Relaxed structures from a DFT study of Si on Cd's site in CdTe (F-43m)

They can include metastable forms and reference structures, such as a clean host or a free molecule. Learned potentials proposed many of the starting structures, and made any amorphous part.

A periodic cell (Cd26SiTe27, charge +2), relaxed in DD-RSH-CAM with forces of up to 0.11 eV/Å left:
54
Lattice="9.7754 0 -9.7754 0 9.7754 -9.7754 9.7754 9.7754 0" pbc="T T T"
Te 11.241 11.239 -18.08
Te 18.081 18.072 -18.083
Te 14.667 14.663 -17.927
Te 14.663 11.398 -14.662
Te 11.403 14.664 -14.658
Te 17.926 14.662 -14.666
Te 14.666 17.927 -14.665
Te 11.401 8.152 -14.646
Te 8.163 11.389 -14.644
Cd 6.517 6.526 -13.032
Cd 9.781 9.776 -12.994
Cd 13.033 13.037 -13.026
Te 11.393 4.898 -11.393
Te 8.138 8.136 -11.411
Te 14.646 8.151 -11.4
Te 4.903 11.39 -11.385
Te 11.408 11.407 -11.408
Te 8.154 14.641 -11.397
Te 14.659 14.664 -11.398
Te 18.08 11.237 -11.247
Te 11.247 18.075 -11.245
Cd 9.775 6.562 -9.775
Cd 6.554 9.776 -9.769
Cd 12.996 9.775 -9.778
Cd 9.775 13.008 -9.773
Si 9.776 19.547 -9.776
Cd 6.501 3.28 -9.709
Cd 3.269 6.515 -9.705
Te 8.157 4.899 -8.159
Te 14.645 11.388 -8.164
Te 11.395 14.643 -8.154
Te 11.409 8.135 -8.139
Te 4.901 8.153 -8.147
Te 8.141 11.405 -8.14
Cd 6.505 0.08 -6.502
Cd 3.264 3.264 -6.513
Cd 9.707 3.287 -6.494
Cd 0.069 6.514 -6.503
Cd 6.508 6.508 -6.507
Cd 13.037 6.528 -6.517
Cd 3.267 9.725 -6.505
Cd 9.769 9.772 -6.55
Cd 6.522 13.038 -6.52
Te 4.887 4.872 -4.888
Te 8.149 8.146 -4.901
Te 11.388 11.388 -4.908
Cd 3.28 0.082 -3.278
Cd 0.069 3.281 -3.276
Cd 6.511 3.263 -3.261
Cd 3.27 6.508 -3.266
Cd 9.715 6.514 -3.263
Cd 6.508 9.721 -3.266
Cd 3.273 3.281 -0.062
Cd 6.51 6.514 -0.066

A periodic cell (Cd26SiTe27, charge +1, net moment 1 μB), relaxed in DD-RSH-CAM:
54
Lattice="9.7754 0 -9.7754 0 9.7754 -9.7754 9.7754 9.7754 0" pbc="T T T"
Te 11.253 11.267 -18.091
Te 14.641 14.621 -17.949
Te 17.944 18.022 -17.936
Cd 9.775 6.527 -16.276
Te 11.388 8.162 -14.663
Te 14.661 11.354 -14.69
Te 11.398 14.624 -14.703
Te 17.925 14.624 -14.665
Te 14.667 17.873 -14.675
Te 8.139 11.423 -14.645
Cd 13.049 13.024 -13.07
Cd 6.546 6.508 -13.031
Cd 13.048 6.564 -13.033
Cd 9.781 9.811 -13.019
Te 11.404 4.918 -11.409
Te 8.151 8.153 -11.422
Te 14.67 8.175 -11.386
Te 4.923 11.417 -11.424
Te 11.411 11.431 -11.411
Te 14.686 14.626 -11.423
Te 8.176 14.717 -11.39
Te 11.409 18.016 -11.387
Te 18.056 11.311 -11.278
Cd 3.301 6.52 -9.791
Cd 16.28 6.535 -9.767
Cd 9.784 6.568 -9.777
Cd 6.552 9.803 -9.786
Cd 13.024 9.817 -9.774
Cd 9.793 13.065 -9.779
Si 9.76 19.46 -9.804
Cd 6.528 3.269 -9.726
Te 8.155 4.918 -8.157
Te 4.91 8.156 -8.175
Te 8.167 11.421 -8.161
Te 11.405 14.71 -8.163
Te 11.418 8.161 -8.15
Te 14.649 11.427 -8.134
Cd 9.721 3.243 -6.551
Cd 3.23 9.738 -6.566
Cd 6.469 0.058 -6.464
Cd 3.263 3.333 -6.519
Cd 13.025 6.503 -6.548
Cd 6.531 6.559 -6.505
Cd 9.796 9.81 -6.535
Cd 6.508 13.019 -6.531
Te 4.899 4.927 -4.883
Te 8.183 8.169 -4.889
Te 11.43 11.421 -4.907
Cd 3.325 0.05 -3.313
Cd 0.06 3.266 -3.258
Cd 9.806 6.532 -3.28
Cd 6.542 3.335 -3.245
Cd 6.55 9.767 -3.242
Cd 3.24 3.243 -0.075

A periodic cell (Cd26SiTe27), relaxed in DD-RSH-CAM:
54
Lattice="9.7754 0 -9.7754 0 9.7754 -9.7754 9.7754 9.7754 0" pbc="T T T"
Cd 16.278 16.324 -19.479
Te 11.23 11.252 -18.12
Te 14.617 14.591 -17.963
Te 17.799 17.968 -17.765
Cd 9.731 6.533 -16.261
Te 11.394 8.165 -14.671
Te 14.653 11.335 -14.706
Te 11.39 14.597 -14.731
Te 17.926 14.602 -14.653
Te 14.664 17.843 -14.674
Te 8.136 11.448 -14.637
Cd 13.055 13.023 -13.089
Cd 9.872 16.322 -13.06
Cd 6.555 6.5 -13.032
Cd 13.056 6.588 -13.027
Cd 9.782 9.816 -13.034
Cd 16.345 9.822 -12.993
Te 11.577 17.957 -11.522
Te 11.413 4.927 -11.412
Te 8.154 8.158 -11.418
Te 14.69 8.181 -11.381
Te 4.937 11.44 -11.429
Te 11.413 11.434 -11.411
Te 14.701 14.605 -11.433
Te 8.19 14.765 -11.378
Te 18.035 11.37 -11.293
Cd 3.322 6.52 -9.837
Cd 9.781 6.558 -9.77
Cd 6.537 9.804 -9.781
Cd 13.041 9.822 -9.771
Cd 9.796 13.085 -9.777
Si 9.711 19.3 -9.847
Cd 6.544 3.265 -9.748
Te 4.906 8.151 -8.169
Te 8.172 11.423 -8.16
Te 11.402 14.748 -8.167
Te 8.147 4.922 -8.143
Te 11.417 8.168 -8.147
Te 14.645 11.451 -8.126
Cd 9.752 3.206 -6.595
Cd 13.026 6.488 -6.556
Cd 3.194 9.775 -6.608
Cd 3.247 3.356 -6.53
Cd 6.534 6.574 -6.49
Cd 9.797 9.815 -6.511
Cd 6.499 13.024 -6.529
Cd 6.422 0.071 -6.41
Te 4.898 4.934 -4.876
Te 8.185 8.174 -4.866
Te 11.44 11.441 -4.904
Cd 3.374 0.057 -3.347
Cd 0.041 3.257 -3.234
Cd 6.567 3.369 -3.225
Cd 3.197 3.203 -0.057

A periodic cell (Cd26SiTe27, charge +1, net moment 1 μB), relaxed in r2SCAN+rVV10 with forces of up to 0.12 eV/Å left:
54
Lattice="9.7754 0 -9.7754 0 9.7754 -9.7754 9.7754 9.7754 0" pbc="T T T"
Te 11.242 11.293 -18.062
Te 14.647 14.644 -17.919
Te 17.914 17.99 -17.904
Cd 13.004 9.781 -16.296
Cd 16.293 13.049 -16.276
Te 14.661 11.387 -14.656
Te 11.413 14.643 -14.674
Te 14.664 17.897 -14.66
Te 11.383 8.165 -14.646
Te 8.132 11.414 -14.629
Te 17.926 14.65 -14.642
Cd 6.537 6.536 -13.02
Cd 13.033 6.549 -13.028
Cd 9.761 9.798 -13.002
Cd 16.319 9.775 -12.997
Cd 13.037 13.037 -13.022
Te 11.386 4.921 -11.387
Te 8.127 8.157 -11.386
Te 14.653 8.16 -11.387
Te 4.885 11.406 -11.399
Te 11.396 11.41 -11.4
Te 8.149 14.68 -11.397
Te 14.678 14.65 -11.407
Te 11.399 17.995 -11.39
Te 18.036 11.33 -11.27
Cd 3.27 6.523 -9.772
Cd 16.287 6.534 -9.783
Cd 9.754 6.558 -9.753
Cd 6.511 9.8 -9.756
Cd 13.007 9.79 -9.771
Cd 9.755 13.034 -9.778
Si 9.748 19.475 -9.769
Cd 6.505 3.278 -9.721
Te 11.378 14.672 -8.171
Te 8.127 4.91 -8.127
Te 11.395 8.148 -8.135
Te 4.867 8.155 -8.143
Te 8.13 11.41 -8.136
Te 14.628 11.405 -8.145
Cd 6.469 0.069 -6.467
Cd 9.721 3.282 -6.497
Cd 0.027 6.525 -6.499
Cd 6.479 6.541 -6.49
Cd 13.03 6.535 -6.526
Cd 9.749 9.778 -6.526
Cd 13.003 13.063 -6.523
Te 4.852 4.884 -4.881
Te 8.138 8.143 -4.877
Te 11.385 11.39 -4.907
Cd 3.296 0.048 -3.302
Cd 0.059 3.277 -3.256
Cd 9.779 6.529 -3.262
Cd 6.498 3.299 -3.241
Cd 3.249 3.282 -0.038
